trigonal CsGeSbCl6 (space group P312) by DFT-HSE06 → E_form -1.13 eV per atom
rhombohedral Cs3RhF6 (space group R-3) by DFT-r2SCAN → E_form -2.62 eV per atom
trigonal MgCd3SeTe3 (space group P3m1) by DFT-HSE06 → E_form -0.73 eV per atom
tetragonal Sc2Au (space group I4/mmm) by DFT-r2SCAN → E_form -0.55 eV per atom
monoclinic Fe5Ni4Si3 (space group C2/m) by N12 (remark: doubtful: it includes the strain energy of another functional's geometry) → E_form -0.45 eV per atom
monoclinic SrZrTi2O7 (space group C2) by DFT-r2SCAN → E_form -3.47 eV per atom
Cd2HgMgTe4 (space group Cm) by PET-OMat-S (machine-learned potential) → E_form -0.49 eV per atom
trigonal La2Al3LuO9 (space group P3m1) by DFT-HSE06 → E_form -2.82 eV per atom
AlB2-type MgB2 (space group P6/mmm) by PET-OMAD-S (machine-learned potential) → E_form -0.14 eV per atom; vs expt.: formation enthalpy = -13.3 kcal/mol (298 K)
rhombohedral MoPt3 (space group R-3m) by RPA@r2SCAN → E_form -0.19 eV per atom
tetragonal NiFe (space group P42/mmc), initial space group P42/mmc by r2SCAN+rVV10 (remark: doubtful: it includes the strain energy of another functional's geometry) → E_form -0.08 eV per atom
trigonal Hf2Ni3Si4 (space group P-3m1) by vdW-DF-C09 (remark: doubtful: it includes the strain energy of another functional's geometry) → E_form -0.40 eV per atom
monoclinic Mg3Pt2Al4 (space group C2/m) by SevenNet-0 (machine-learned potential) → E_form -0.62 eV per atom
monoclinic Ga2IBr (space group C2/m) by r2SCAN-L (remark: doubtful: it includes the strain energy of another functional's geometry) → E_form -0.62 eV per atom
tetragonal LaYAgAl (space group P4mm) by AM05 (remark: doubtful: it includes the strain energy of another functional's geometry) → E_form -0.33 eV per atom
trigonal MgCo2Zn3Si2 (space group P3m1) by DFT-PBEsol → E_form -0.29 eV per atom
monoclinic CrMnSe4 (space group C2/m) by r2SCAN+rVV10 → E_form -0.70 eV per atom
trigonal Sn2TiSe6 (space group P-31m) by PET-OMat-S (machine-learned potential) (remark: doubtful: it includes the strain energy of another functional's geometry) → E_form -0.54 eV per atom
rhombohedral Sn3Si2 (space group R3m) by PET-OMAD-S (machine-learned potential) → E_form 0.12 eV per atom
YAgSe2 (space group R-3m) by LAK → E_form -1.38 eV per atom
trigonal Sr5PbS6 (space group P-31m) by DFT-PBEsol → E_form -1.82 eV per atom
tetragonal Pb2SSe (space group P4/mmm) by revTPSS (remark: doubtful: it includes the strain energy of another functional's geometry) → E_form -0.54 eV per atom
hexagonal ZrTe2 (space group P63/mmc) by MACE-MPA-0 (machine-learned potential) (remark: doubtful: it includes the strain energy of another functional's geometry) → E_form -0.83 eV per atom; vs expt.: ZrTe2 (P-3m1): formation enthalpy = -294.1 kJ/mol (powder, 298.15 K, fluorine combustion calorimetry)
monoclinic Sr2LuInTe4 (space group P2/m) by PBEsol+D3 → E_form -1.32 eV per atom